Within HSE06, ZnFe₂MnN (space group P4/mmm) (under biaxial strain of -1% in the (110) plane) is found to have a volume of 12 Å³ per atom.

Within optB86b-vdW, Rh2CuPb (space group Fm-3m) is found to have a volume of 15 Å³ per atom.

Within LDA, HfZrCu2 (space group P4mm) is found to have a volume of 16 Å³ per atom.

Within r2SCAN, NiCoB₂ (space group Amm2) is found to have a volume of 8 Å³ per atom.

Within r2SCAN, ScGeS (space group P4/nmm) is found to have a volume of 18 Å³ per atom.

Within optB88-vdW, YHSe2 (space group Pmn21) is found to have a volume of 24 Å³ per atom.

Within OFR2, NbMo2 (space group Fd-3m) is found to have a volume of 17 Å³ per atom.

CuPt₄ (space group I4/mmm) was studied in HSE06, where its volume equals 15 Å³ per atom.

Si3CGe2 (space group I-4m2) was studied in PBEsol, where its volume equals 17 Å³ per atom.

AlInMgSe₄ (space group I-4) (under biaxial strain of +1.5% in the (110) plane) was studied in PBEsol, where its volume equals 27 Å³ per atom.

Within r2SCAN+D3(BJ)-ATM, SrCu2Zn (space group R-3m) is found to have a volume of 20 Å³ per atom.

Within PBEsol, HfNbTa₂N₄ (space group Pmm2) is found to have a volume of 11 Å³ per atom.

ordered YAl₀.₇₅Ga₀.₂₅O₃ (space group P-1) was studied in PBEsol, where its volume equals 10 Å³ per atom.

Within LAK, α-Ta2C (space group P-3m1) is found to have a volume of 14 Å³ per atom. When Ta2C (P-3m1) is measured, the volume is 13.77 Å³/atom (293 K, diffraction).

Al₄AsO₃ (space group I4/mmm) was studied in HISS, where its volume equals 13 Å³ per atom.

Within rVV10, MoSSe (space group Cm) (under biaxial strain of +2.25% in the (100) plane) is found to have a volume of 21 Å³ per atom.